Ta2ZrCN2 (space group P3m1) / PET-MAD-S 1.6 (machine-learned potential) / softest optical mode frequency at q = 0 (negative if unstable) 91.47 1/cm
BaSnZnSb₂ (space group Cmc2₁, no. 36), at 3 GPa / PET-OMAD-S (machine-learned potential) (remark: without LO-TO splitting) / highest optical phonon frequency at Γ 162 1/cm
CaLi₂Zn₂ (space group I4/mmm, no. 139) / AM05 / enthalpy of formation -0.03 eV atom⁻¹
chalcopyrite AgInS2 (space group I-42d) / B3LYP (remark: without LO-TO splitting) / highest optical phonon frequency at Γ 314 1/cm
HfO₂ (space group Pmn2₁, no. 31), +2.25% shear strain between [100] and [010] / DFT-r2SCAN / energy difference ΔE with respect to the unstrained lattice 1.607 meV/atom / shear stress τ 2.046 GPa
KLi₂P (space group R3̄m, no. 166) / DFT-PBEsol / hole eff. mass (directional harmonic avg.) 0.418 m₀ / arithmetic mean of the Voigt and Reuss shear moduli 17.40 GPa / Young's modulus (Voigt–Reuss–Hill average) 41.94 GPa / elastic modulus C11 86.50 GPa / elastic modulus C12 12.75 GPa
BaPdLiGa (space group R3m, no. 160) / DFT (LDA) / volume 22.7 Å3/atom
FeTi (space group R-3m) / DFT-PBEsol / volume 12.4 Å3/atom [observed: FeTi (Pm-3m): volume 13.18 Å³/atom (diffraction)]
Sc₂GeTe₄ (space group R3̄m, no. 166) / DFT (LDA) / enthalpy of formation -0.31 eV atom⁻¹
V₆AlGe (space group Amm2, no. 38) / TM (remark: doubtful: the cell isn't fully relaxed) / volume 13.5 Å3/atom
Sc3In2N5 (space group Immm) / DFT (LDA) / volume 11.4 Å3/atom
TiPdGe (space group F4̄3m, no. 216) / DFT-r2SCAN / volume 17.3 Å3/atom [observed: TiPdGe (P-62m): volume 15.52 Å³/atom (293 K, diffraction)]
MgCdTe2 (space group R3m) / revM06 / calculated band-gap energy 3.64 eV
BaSr₂Sc₄O₉ (space group R3̄m, no. 166) / SevenNet-0 (machine-learned potential) / arithmetic mean of the Voigt and Reuss shear moduli 56.78 GPa / Young's modulus (Voigt–Reuss–Hill average) 147.0 GPa / elastic modulus C11 216.3 GPa / elastic modulus C12 75.32 GPa / elastic modulus C13 54.92 GPa / elastic modulus C33 271.4 GPa
NbRu (space group P4/nmm) / DFT-r2SCAN / volume 16.0 Å3/atom [observed: NbRu (P4/mmm): volume 15.88 Å³/atom (diffraction)]
HgGa₄P₄Se (space group R3m, no. 160), -0.75% biaxial strain in the (0001) plane / PET-MAD-S 1.6 (machine-learned potential) / energy difference ΔE with respect to the unstrained lattice 1.214 meV/atom / mean in-plane stress σ∥ (positive = tensile) -1.199 GPa